Calculated properties

Crystal & Space group & Case & Theory & Result & expt. \\
\hline
rhombohedral zinc aluminum sulfide (Zn$_{3}$Al$_{2}$S$_{6}$) & R3 & - & r²SCAN & BTE-calculated LTC along the a axis at 300 K using r2SCAN 11.49 W/(m·K); κ$_{ph}$(300 K) parallel to b from the Peierls–Boltzmann equation at the r²SCAN level 11.49 W/(m·K); c-axis lattice thermal conductivity at 300 K from the Boltzmann transport equation with r2SCAN 10.70 W/(m·K); Λ$_{50}$ at 300 K (phonon BTE, r2SCAN) 231.9 nm; mean κ$_{lat}$ at 300 K with no phonon–isotope scattering (r2SCAN phonon BTE) 11.47 W/(m·K); τ$_{4ph}$⁻¹/τ$_{tot}$⁻¹ for heat-carrying modes (r2SCAN-BTE, T = 300 K) 8.8 % & - \\
Zn2SiO4 & I-42d & - & r²SCAN & BTE-calculated LTC along the a axis at 300 K using r2SCAN 10.36 W/(m·K); κ$_{ph}$(300 K) parallel to b from the Peierls–Boltzmann equation at the r²SCAN level 10.36 W/(m·K); c-axis lattice thermal conductivity at 300 K from the Boltzmann transport equation with r2SCAN 11.18 W/(m·K); Λ$_{50}$ at 300 K (phonon BTE, r2SCAN) 80.3 nm; mean κ$_{lat}$ at 300 K with no phonon–isotope scattering (r2SCAN phonon BTE) 10.89 W/(m·K); τ$_{4ph}$⁻¹/τ$_{tot}$⁻¹ for heat-carrying modes (r2SCAN-BTE, T = 300 K) 6.3 % & - \\
orthorhombic magnesium zinc oxide (Mg$_{2}$ZnO$_{3}$) & Immm & (010)-oriented surface & r²SCAN & γ$_{surf}$ 1.01 J m⁻² & - \\
cubic GeO$_{2}$ & I$\bar{4}$3m & - & r2SCAN, for one domain at 0 K & unsigned longitudinal piezoelectric modulus d in the c direction 0.0 pC/N & - \\
tetragonal MnFe$_{2}$Ga$_{3}$ intermetallic & P4/mmm & double counting: fixed, bands: r2scan, kelvin: 600 & r2SCAN+DMFT at 600 K with a fixed double counting & resistivity change with the assumed scattering rate scaled by 0.1 6 %; thermoelectric power factor S²σ of the paramagnetic phase at 600 K from DMFT 0.1 μW/(cm K²); κ$_{el}$ (DMFT, PM phase, T = 600 K) 9.0 W/(m·K) & - \\
BiInS3 & Pnma & temperature: 600, bands: hse06, carriers: electrons, doping: 19 & strained cells' stresses (r2SCAN+rVV10) & P-wave modulus (AMSET input) 71 GPa & - \\
orthorhombic copper indium tin selenide (CuInSnSe$_{4}$) & Imma & - & HSE & computed E$_{g}$^dir 0.78 eV & - \\
rhombohedral copper iron oxide (CuFeO$_{3}$) & R$\bar{3}$ & gap: HSE06, wavelength: 589, thickness: 500 & r2SCAN+U with independent particles and HSE06's gap, at long wavelengths & static refractive index in the independent-particle approximation 3.15; zero-frequency birefringence at the independent-particle level 0.095 & - \\
orthorhombic hafnium iridium silicide (HfIrSi) & Pnma & - & r²SCAN & magnetic moment 0.00 μB/atom & - \\
BaMn2Fe4O11 & Cc & - & r2SCAN+U & heat of formation -1.98 eV atom⁻¹ & - \\
trigonal scandium copper phosphide (ScCu$_{2}$P$_{2}$) & P$\bar{3}$m1 & - & r²SCAN & mean atomic volume 15.4 Å3/atom & - \\
CdP4O11 & P-1 & - & r2SCAN+rVV10 & computed E$_{gap}$ 5.20 eV & - \\
orthorhombic RbPO$_{2}$F$_{2}$ & Pnma & - & r²SCAN & mean atomic volume 16.7 Å3/atom & volume = 17.12 Å³/atom (diffraction) \\
cubic actinium gallium oxide (AcGaO$_{3}$) & Pm$\bar{3}$m & (210)-oriented surface & r²SCAN & γ$_{surf}$ 1.37 J m⁻² & - \\
hexagonal strontium tungsten nitride (Sr$_{3}$WN$_{3}$) & P6$_{3}$/m & (0001)-oriented surface & r²SCAN & γ$_{surf}$ 0.67 J m⁻² & - \\
orthorhombic Ca2Si & Pnma & wavelength: 850, thickness: 1500, diameter: 30, bias: 3, gap: G0W0, bands: hse06 & G₀W₀@r2SCAN, without spin-orbit coupling & computed photodiode band gap 0.86 eV & - \\